DFT results

According to GGA-PBE, trigonal Mn2SrAs2 [P-3m1] has a Mn spin moment of 3.55 μ_B. When Mn2SrAs2 (P-3m1) is measured, the ordered moment is 3.6 μB (trigonal CaAl2Si2-type, for Mn, neutron diffraction).
According to vdW-DF-cx, triclinic K2Mn(SO4)2·2H2O [P-1] has a Mn spin moment of 4.17 μ_B.
According to BEEF-vdW, zinc blende manganous sulfide has a Mn spin moment of 4.02 μ_B. In experiments on MnS (F-43m), the ordered moment is 5 μB (β, for Mn, 4.7 K).
According to r²SCAN0, cubic perovskite thallium manganese trichloride has a Mn spin moment of 4.50 μ_B. When TlMnCl3 (phase not stated) is measured, the ordered moment is 4.7 μB (for Mn, 4.2 K, neutron diffraction).
According to vdW-DF3-opt2, L21 SnMnPd2 has a Mn spin moment of 3.88 μ_B. Measurements on it find an ordered moment of 4.2 μB (for Mn).
At the r²SCAN level, orthorhombic barium manganese tetrafluoride (BaMnF4) [Cmc2_1] shows a Mn spin moment of 4.18 μ_B. In the lab, BaMnF4 (Cmc21) shows an ordered moment of 4.8 μB (for Mn, neutron diffraction).
At the PBE+U level, α-manganic oxide [Pbca] shows a Mn spin moment of 3.53 μ_B. When Mn2O3 (Pbca) is measured, the ordered moment is 3.5 μB (for Mn, 2 K, neutron powder diffraction).